* B5N2P2As (I-4m2): DFT (r2SCAN) lattice constant a 3.007 Å, lattice constant c 21.31 Å
* Ca2Rh3CuSb4 (P-4m2): DFT (r2SCAN) lattice constant a 4.523 Å, lattice constant c 10.47 Å
* 3R-indium(II) selenide: HSE06+D3 lattice constant a 4.028 Å, lattice constant c 25.70 Å, density 5.346 g/cm³, mean distance to the nearest neighbour 2.640 Å, mean spacing of the layers 8.567 Å; vs observed: a = 4.002, c = 24.961 Å (γ, single crystal), density 5.59 g/cm³ (rhombohedral)
* Nb4VC5 (C2/m): DFT (r2SCAN) lattice constant a 10.38 Å, lattice constant b 3.131 Å, lattice constant c 7.670 Å
* lithium nitrate (C2/c), F on the O site, on 1 of 18 sublattice sites: DFT (r2SCAN) lattice constant a 8.050 Å, lattice constant b 4.753 Å, lattice constant c 5.671 Å, mean distance from the doped site to its nearest neighbour 1.838 Å, change in volume per atom 2.158 %
* Li3CoO (R-3m): DFT (r2SCAN) lattice constant a 5.602 Å, lattice constant c 6.508 Å, density 2.697 g/cm³, mean distance to the nearest neighbour 2.099 Å, mean distance from Co to its 12 nearest neighbours 2.753 Å
* WRh3 (P63/mmc): DFT (PBEsol) lattice constant a 5.439 Å, lattice constant c 4.328 Å; vs observed: a = 5.453, c = 4.35 Å (diffraction)
* Al2C (P63/mmc): DFT (r2SCAN) lattice constant a 3.121 Å, lattice constant c 9.332 Å
* Li2HfTeO6 (R3), P on the O site (4-fold site), on 1 of 24 sublattice sites: hybrid DFT (HSE06) lattice constant a 5.223 Å, lattice constant c 13.93 Å, mean distance from the doped site to its 4 nearest neighbours 2.475 Å, change in volume per atom 3.807 %
* PtSTe (C2/m): r2SCAN+rVV10 lattice constant a 12.06 Å, lattice constant b 3.815 Å, lattice constant c 6.567 Å
* La2Cr2C3 (C2/m): DFT (r2SCAN) lattice constant a 10.34 Å, lattice constant b 3.587 Å, lattice constant c 5.913 Å
* Mo3B2 (P4/mbm), Cu on the Mo site (12-fold site), on 1 of 18 sublattice sites: DFT (r2SCAN) lattice constant a 5.986 Å, lattice constant c 3.146 Å, mean distance from the doped site to its 12 nearest neighbours 2.605 Å, change in volume per atom -1.152 %
* InGa2TeSe2 (P1), Br on the Se site (site 4 of 4), on 1 of 12 sublattice sites: r2SCAN+D3(BJ) lattice constant a 3.980 Å, lattice constant b 8.664 Å, lattice constant c 10.48 Å, mean distance from the doped site to its 3 nearest neighbours 2.761 Å, change in volume per atom 0.979 %
* Zr6IrSn2 (P-62m), Ga on the Sn site, on 1 of 6 sublattice sites: DFT (r2SCAN) lattice constant a 8.013 Å, lattice constant c 3.525 Å, mean distance from the doped site to its 9 nearest neighbours 2.969 Å, change in volume per atom -1.068 %
* La3NTe3 (C2/m): hybrid DFT (HSE06) lattice constant a 8.809 Å, lattice constant b 13.11 Å, lattice constant c 7.897 Å, β of the conventional cell 102.9 °
* Y3ScO6 (R-3), In on the Sc site (site 1 of 2), on 1 of 4 sublattice sites: hybrid DFT (HSE06) lattice constant a 9.436 Å, lattice constant c 10.99 Å, mean distance from the doped site to its 6 nearest neighbours 2.153 Å, change in volume per atom 0.682 %
* M-type yttrium orthotantalate, La on the Ta site, on 1 of 8 sublattice sites: DFT (r2SCAN) lattice constant a 7.143 Å, lattice constant b 11.02 Å, lattice constant c 5.171 Å, mean distance from the doped site to its 4 nearest neighbours 2.297 Å, change in volume per atom 2.385 %
* Ge2STe (Pmc21), Al substituting for Ge (next to 1 S), 1 in 16: r2SCAN+rVV10 lattice constant a 3.869 Å, lattice constant b 4.529 Å, lattice constant c 11.23 Å, mean distance from the doped site to its nearest neighbour 2.274 Å, change in volume per atom -0.877 %
* fluorite-type PtSn2, Sb on the Pt site, on 1 of 8 sublattice sites: DFT (r2SCAN) lattice constant a 6.586 Å, mean distance from the doped site to its 8 nearest neighbours 3.042 Å, change in volume per atom 4.756 %
* FeNi4 (R-3m): DFT (r2SCAN) lattice constant a 2.477 Å, lattice constant c 30.44 Å
* Co2Ni3As2, (010) slab, thickness: approx. 11 Å, indexing: ordered cell: DFT (PBEsol) lattice constant a 5.153 Å, lattice constant b 5.595 Å, mean distance to the nearest neighbour 2.289 Å, height between the outermost atoms 10.29 Å
* Sn12GaGe17C6 (Cm): DFT (r2SCAN) lattice constant a 13.24 Å, lattice constant b 11.71 Å, lattice constant c 11.37 Å
* Ti8Al (I4/mmm), Hf on the Ti site (next to 2 Al and 10 Ti), on 1 of 24 sublattice sites: DFT (r2SCAN) lattice constant a 8.800 Å, lattice constant c 4.005 Å, mean distance from the doped site to its 12 nearest neighbours 2.928 Å, change in volume per atom 1.099 %
* Sn3Si5C6Ge2 (P1): DFT (r2SCAN) lattice constant a 3.379 Å, lattice constant b 6.073 Å, lattice constant c 11.94 Å
* Cs2KIrBr6 (Fm-3m), Pd on the Ir site, on 1 of 4 sublattice sites: DFT (r2SCAN) lattice constant a 11.24 Å, mean distance from the doped site to its 6 nearest neighbours 2.554 Å, change in volume per atom 0.496 %
* LaPdGa2Si (C2): DFT (r2SCAN) lattice constant a 5.987 Å, lattice constant b 10.59 Å, lattice constant c 4.228 Å
* ilmenite-type zinc tin trioxide (R-3), Te on the Sn site, on 1 of 8 sublattice sites: hybrid DFT (HSE06) lattice constant a 5.334 Å, lattice constant c 14.09 Å, mean distance from the doped site to its 6 nearest neighbours 2.154 Å, change in volume per atom 1.363 %
* Au3In4 (I-43d), Ag on the Au site, on 1 of 12 sublattice sites: DFT (r2SCAN) lattice constant a 8.473 Å, mean distance from the doped site to its 8 nearest neighbours 2.964 Å, change in volume per atom 0.215 %
* Ti5VAlC3 (R3m): DFT (PBEsol) lattice constant a 3.004 Å, lattice constant c 48.44 Å
* Cu2Al2SSe3 (C2): hybrid DFT (HSE06) lattice constant a 12.19 Å, lattice constant b 5.568 Å, lattice constant c 5.555 Å, β of the conventional cell 116.7 °
* CsPdBr3 (C2/c): DFT (r2SCAN) lattice constant a 7.639 Å, lattice constant b 12.39 Å, lattice constant c 7.493 Å, density 4.499 g/cm³, mean distance to the nearest neighbour 2.711 Å, β of the conventional cell 94.28 °
* Heusler Co2MnGa, Pd on the Mn site, on 1 of 8 sublattice sites: DFT (r2SCAN) lattice constant a 5.703 Å, mean distance from the doped site to its 8 nearest neighbours 2.493 Å, change in volume per atom 1.328 %